Calculated properties

Crystal, Symmetry, Case, Theory, Remark, Result, experimental value
Zn4O3S, I-42m, "Se substituting for S, 1 in 4", HSE06 hybrid DFT, -, calculated widest gap near the Fermi level 2.149 eV; calculated gap between filled and empty levels 2.149 eV, -
GdBiO3, Cm, "neutral Gd vacancy, 30-atom cell", DD-RSH-CAM, doubtful, calculated widest gap near the Fermi level 2.115 eV, "undoped GdBiO3 (fluorite-type cubic, Fm-3m): band gap = 2.25 eV (powder, UV-Vis diffuse reflectance)"
As₂Se₃, C2/m, -, r2SCAN+rVV10, -, calculated widest gap near the Fermi level 0.765 eV; calculated gap between filled and empty levels 0.765 eV, "As2Se3 (amorphous): optical gap = 1.76 eV (300 K, liquid quenched)"
double perovskite Ba₂CdWO₆, Fm3̄m, "Hg-on-Cd substitution (Hg_Cd), substitution level 1/4", HSE06 hybrid DFT, -, calculated widest gap near the Fermi level 4.066 eV; calculated gap between filled and empty levels 4.066 eV, -
Mg₂CdZnS₄, I4̄2m, -, DFT (PBEsol), -, calculated widest gap near the Fermi level 2.276 eV; calculated gap between filled and empty levels 2.276 eV, -
Ga2Te5, I4/m, "Nb substituting for Te (3-fold site), 1 in 20", HSE06 hybrid DFT, -, calculated widest gap near the Fermi level 0.614 eV; calculated gap between filled and empty levels 0.614 eV; net spin moment of the cell 1 μB; largest spin moment on one atom 0.703 μB, "Ga2Te5 (I4/m): smallest direct gap = 1.36 eV (film, optical absorption corrected for scattering)"
CsCuS₄, P2₁2₁2₁, "Ag-on-Cu substitution (Ag_Cu), with 25% silver", DFT (PBEsol), -, calculated widest gap near the Fermi level 1.569 eV; calculated gap between filled and empty levels 1.569 eV, -
KP₂BiSe₆, P2₁, "Sn-on-Bi substitution (Sn_Bi), substitution level 1/4", HSE06 hybrid DFT, -, calculated widest gap near the Fermi level 1.833 eV; calculated gap between filled and empty levels 0.642 eV; net spin moment of the cell 1 μB; largest spin moment on one atom 0.168 μB, -
chalcopyrite CuInS2, I-42d, "Hf substituting for Cu, 1 in 8", HSE06 hybrid DFT, -, calculated widest gap near the Fermi level 0.994 eV; calculated gap between filled and empty levels 0.000 eV; net spin moment of the cell 1 μB; largest spin moment on one atom 0.379 μB, "undoped CuInS2 (chalcopyrite, I-42d): band gap = 1.5 eV"
CaHgO₂, P6₃/mmc, -, DFT (PBEsol), -, calculated widest gap near the Fermi level 2.399 eV; calculated gap between filled and empty levels 2.399 eV, -
In4Ga3P7, Cm, "neutral Ga vacancy (site 2 of 3), 42-atom cell", r2SCAN+D3(BJ), -, calculated widest gap near the Fermi level 0.776 eV; calculated gap between filled and empty levels 0.000 eV, -
reidite (ZrSiO4), I41/a, "Co substituting for Si, 1 in 4", evGW0@r2SCAN, doubtful, calculated widest gap near the Fermi level 2.806 eV, "undoped ZrSiO4 (body-centred tetragonal, I41/amd): band gap = 6.5 eV (approximate)"